At the PBE level, GeNi2Si(100) surface in Pmn21 (d_slab = 6.8 Å) shows an E_vac − EF of 4.6 eV.
At the LDA level, a (001)-oriented film of NiSi (nickel monosilicide) (~11 Å thick, outermost Ni replaced by Pt) shows an E_vac − EF of 4.8 eV.
At the r²SCAN level, a freestanding sheet of GeI2LaY in R3m (2L) (remark: doubtful) shows an electron affinity χ of 4.7 eV.
According to PBE, F substituting for O (4-fold site) in M'-YTaO4 in P2/c (1 in 16) (remark: doubtful) has a maximum site-projected spin moment of 0.247 μB.
At the PBEsol level, the (110) surface of VN in F-43m (10.8 Å film) shows a computed electronic band gap of 0.0 eV. As measured, bulk VN (NaCl type, Fm-3m) has a band gap of 0 eV (a metal, no gap).
At the LDA level, β-trisilicon tetranitride(0001) surface (d_slab = 5.8 Å) (remark: doubtful: it includes the strain energy of another functional's geometry) shows a surface energy γ of 3.0 J/m². Experiment gives Si3N4 (phase not stated) a mean surface energy of 1.8 J/m² (clean powder).
According to HSE06, the (10-10) surface of wurtzite InN in P63mc (6.2 Å film) has a computed electronic band gap of 1.3 eV. As measured, bulk InN (P63mc) has a band gap of 0.7 eV (300 K, direct).
At the LDA level, a freestanding sheet of GaInTe2 in P63mc (thickness 1 layer) (remark: doubtful) shows an electron affinity χ of 4.2 eV.
At the PBE level, Ag2K4NbS8V in F222 shows an effective mass of electrons of 3.74 m₀.
At the MACE-MPA-0 (machine-learned potential) level, Al3As2O12P in C2 shows an atomic volume of 15 Å³/atom.
At the AM05 level, Ti at the vanadium position in Pt3V in Pm-3m (25% Ti substitution) shows an electronic density of states near the Fermi level (within about 0.4 eV) of 0.984 states/eV per atom, a DOS spin polarization near EF of 62.40 %, a total spin moment ms of the cell of 3.962 μB and a maximum site-projected spin moment of 1.341 μB.
According to LDA, the (110) surface of zinc-blende SiGe in F-43m (15.7 Å film, hydrogen-capped) has a VBM depth below vacuum of 4.3 eV.
At the PBE+D3(BJ) level, Mo3S8W in Cm shows a ΔHf of -1.0 eV per atom.
According to PBE, lonsdaleite germanium(0001) surface (13.4 Å thick hydrogen-passivated film) has a surface energy referenced to the bulk and molecular H2 of 0.285 J/m².
According to LDA, AsKSn(10-10) surface in P63mc (d_slab = 7.1 Å) has an electron affinity χ of 3.0 eV.
According to PBE, HfN3Ti2 in P-3m1 has a bulk modulus K of 262 GPa.
At the PBE level, GeNi3PdSi(010) surface in P21/m (d_slab = 3.8 Å) shows a surface energy γ of 1.6 J/m².
At the LDA level, the (101) surface of PdNi2 in I4/mmm (5.2 Å film) shows an E_vac − EF of 4.8 eV.
At the LDA level, a freestanding sheet of VOBr (vanadium(III) oxide bromide) in Pmmn (2L) shows an E_vac − EF of 5.2 eV.
At the PBEsol level, a neutral Sc-on-In antisite in InO3Sc in R32 (40-atom supercell) shows a mean outward NN displacement Δr around the defect of -0.053 Å and a max. displacement of host atoms of 0.070 Å.
According to PET-OMat-S (machine-learned potential), Al4CdPt(11-20) surface in R-3m (d_slab = 4.3 Å) has a surface energy γ of 0.9 J/m².
At the r²SCAN level, the (110) surface of MgGeP2 in I-42d (4.1 Å film) shows a surface energy γ of 0.7 J/m².
According to PBE, AsNbPTa(010) surface in Imm2 (d_slab = 6.8 Å) has an E_vac − EF of 4.7 eV.
At the r²SCAN level, the (110) surface of cubic Mn3Ga in Fm-3m (4.0 Å film) (remark: not the ground state; doubtful: the cells may be in different spin or electronic states, so their differences needn't come from the stated change) shows an electronic density of states near the Fermi level (within about 0.2 eV) of 0.641 states/eV per atom.
According to PBE, zinc-blende SiSn has an atomic volume of 28 Å³/atom.
At the PBE level, AlNW2 in P63/mmc shows a cell parameter a of 2.835 Å and a unit-cell parameter c of 14.91 Å.
According to LDA (VWN), a freestanding sheet of MoS2Se2W in Cm (2L) has a computed smallest direct gap of 1.528 eV. Experiment gives MoS2Se2W (alloy, P63/mmc) an optical gap of 1.74 eV (nanostructure, UV-Vis absorbance).
According to vdW-DF-cx, a (110)-oriented film of CaTe (calcium monotelluride) (~9 Å thick, outermost Ca replaced by Zn) (remark: doubtful: the gap is so narrow that the bands may be crossed or inverted) has a computed smallest direct gap of 0.312 eV.
According to r²SCAN, CNTi2(110) surface in P4/mmm (d_slab = 8.5 Å) (remark: doubtful: it includes the strain energy of another functional's geometry) has a surface energy γ of 1.5 J/m².
According to PBEsol, FeMnNi(110) surface in Pmmm (d_slab = 4.0 Å) (remark: doubtful) has a surface energy γ of 2.7 J/m².
At the r²SCAN level, the (11-20) surface of TaSiC2 in R3m (9.6 Å film) (remark: doubtful: it includes the strain energy of another functional's geometry) shows a surface energy γ of 1.9 J/m².
At the PBEsol level, S2Se2VW in P3m1 (remark: doubtful: it includes the strain energy of another functional's geometry) shows a ΔHf of -0.8 eV per atom.